| crystal | space group | system | theory | remark | result | expt. |
|---|---|---|---|---|---|---|
| α-trisilicon tetranitride | P31c, No. 159 | - | r2SCANh | - | calculated largest energy gap near the Fermi level 6.063 eV; calculated energy gap between occupied and unoccupied states 6.063 eV | optical gap = 5.6 eV (powder, diffuse reflectance edge) |
| ordered Sn0.5Si2.5N4 | Pm, No. 6 | O_N (site 4 of 8), x_O = 4.17% | r²SCAN | - | calculated largest energy gap near the Fermi level 1.753 eV; calculated energy gap between occupied and unoccupied states 0.541 eV | - |
| YSeH | P-6m2, No. 187 | Bi_Se, substituted fraction x = 1/8 | HSE | - | calculated largest energy gap near the Fermi level 1.710 eV; calculated energy gap between occupied and unoccupied states 0.000 eV; total spin moment ms of the cell 0.981 μ_B; maximum spin magnetic moment on a single atom 0.343 μ_B | - |
| Ag4Na4SeSTe2 | I4mm, No. 107 | V_Te[0], 24 atoms/cell | HSE06@PBE | - | calculated largest energy gap near the Fermi level 1.101 eV; calculated energy gap between occupied and unoccupied states 1.101 eV | - |
| K3Cl2Br | P-6m2, No. 187 | - | PBE0 | - | calculated largest energy gap near the Fermi level 6.251 eV; calculated energy gap between occupied and unoccupied states 6.251 eV | - |
| tungsten(IV) sulfide (WS2) | - | S_W[0] in a sheet, 36 atoms/cell | HSE | doubtful | calculated largest energy gap near the Fermi level 0.869 eV | - |
| Sn4Ge2SeTe5 | P3m1, No. 156 | V_Sn[0] (site 4 of 4), 36 atoms/cell | PBE0 | - | calculated largest energy gap near the Fermi level 0.579 eV; calculated energy gap between occupied and unoccupied states 0.343 eV | - |
| PbB2SiO6 | R-3, No. 148 | - | GGA-PBE | - | calculated largest energy gap near the Fermi level 4.455 eV; calculated energy gap between occupied and unoccupied states 4.455 eV | - |
| lead zirconium titanium oxide Pb3ZrTi2O9 | Pm, No. 6 | V_Pb[0] (6-fold site), 30 atoms/cell | GGA-PBEsol | - | calculated largest energy gap near the Fermi level 1.182 eV; calculated energy gap between occupied and unoccupied states 0.870 eV | - |
| MoS2 | - | neutral Mo-on-S antisite in a sheet, 36-atom cell | GGA-PBE | - | calculated largest energy gap near the Fermi level 0.658 eV; calculated energy gap between occupied and unoccupied states 0.288 eV | - |
| calcium bismuth niobium oxide Ca2BiNbO6 | Amm2, No. 38 | Pb_Ca, substituted fraction x = 1/8 | BLYP | - | calculated largest energy gap near the Fermi level 3.144 eV; calculated energy gap between occupied and unoccupied states 3.144 eV | - |
| Si6C5Ge | P31m, No. 157 | Sn_Si (site 3 of 3), substituted fraction x = 1/18 | r2SCAN+D3(BJ) | - | calculated largest energy gap near the Fermi level 1.759 eV; calculated energy gap between occupied and unoccupied states 1.759 eV | - |